formula & space group & system & theory & remark & result & experimental value \\
\hline
Ba$_2$TiSnO$_6$ & Pmm2 & +0.8% [001] uniaxial strain & PBE & - & volume 14.1 Å³ per atom & - \\
Cu3Au-type PdCu$_3$ & - & biaxially strained by +2% in the (001) plane, cell otherwise fixed & MEAM (force field) & - & energy relative to the unstrained cell 9.440 meV/atom; mean in-plane stress, positive in tension 5.963 GPa & - \\
Ta$_3$Si$_5$ & P4/mmm & at the lattice parameters of Ta$_3$Ge$_5$ & r²SCAN & - & mean distance to the nearest neighbour 2.813 Å; mean distance from the Si site to its 12 nearest neighbours 2.887 Å & - \\
Mn6ZnGeC2 & P4/mmm & - & PET-OMat-S (machine-learned potential) & - & shear modulus (Hill average) 74.09 GPa; Young's modulus (Hill average) 188.4 GPa; elastic constant C11 301.7 GPa; elastic constant C12 67.53 GPa; elastic constant C13 59.85 GPa; elastic constant C33 261.6 GPa & - \\
Li4Br3Cl & Pm-3m & +2.25% shear strain between [001] and [110] & PBE & - & mean distance to the nearest neighbour 2.716 Å; shortest distance from Li to its first shell of neighbours 2.716 Å; longest distance from Li to its first shell of neighbours 2.716 Å & - \\
InAl3O6 & Pm & - & rSCAN & - & mean electron mass 0.36 electron masses & - \\
Pt & Fm-3m & - & WC+SOC & - & calculated band gap 0.00 eV & band gap 0 eV (a metal, no gap) \\
ZnSiO3 & R3m & - & SCAN & doubtful: it includes the strain energy of another functional's geometry & energy of formation -1.86 eV per atom & ZnSiO3 (phase not stated): formation enthalpy -294.6 kcal/mol (298 K) \\
M'-LuTaO$_4$ & P2/c & pressure: 5 GPa & PBE & - & lattice constant a 5.069 Å; lattice constant b 5.389 Å; lattice constant c 5.250 Å; density 9.781 g/cm³; mean distance to the nearest neighbour 1.976 Å & LuTaO4 (M'-type fergusonite, P2/a, P2/c): a = 5.237, b = 5.424, c = 5.058 Å (ceramic, P2/a setting, powder XRD, on the paper's own axes); LuTaO4 (phase not stated) at ambient pressure: density 9.75 g/cm³ \\
matlockite-type BaFI & P4/nmm & - & PBEsol & doubtful & hole mass (harmonic mean over directions) 0.855 m_e & - \\
RuNiCl6 & - & sheet, -0.5% biaxial strain in its plane & MACE-MPA-0 (machine-learned potential) & - & energy relative to the unstrained cell 0.292 meV/atom; mean in-plane stress, positive in tension -0.238 N/m & - \\
KScTi$_2$O$_6$ & I$\bar{4}$2m & - & PBEsol & - & calculated smallest direct gap 2.030 eV & - \\
TaGe2Sb & R3m & +1% biaxial strain in the (0001) plane & PBEsol & - & calculated band gap 0.00 eV & - \\
Li$_2$PdAl & F$\bar{4}$3m & - & SCAN & - & volume 13.7 Å³ per atom & volume 13.72 Å³/atom (diffraction) \\
ZrNbCrN3 & Imm2 & - & PBEsol & - & net moment 0.34 μB per atom & - \\
moschelite (HgI) & - & -0.75% [100] uniaxial strain & r2SCAN+D3(BJ) & - & energy relative to the unstrained cell 0.013 meV/atom; uniaxial stress, positive in tension -0.012 GPa & - \\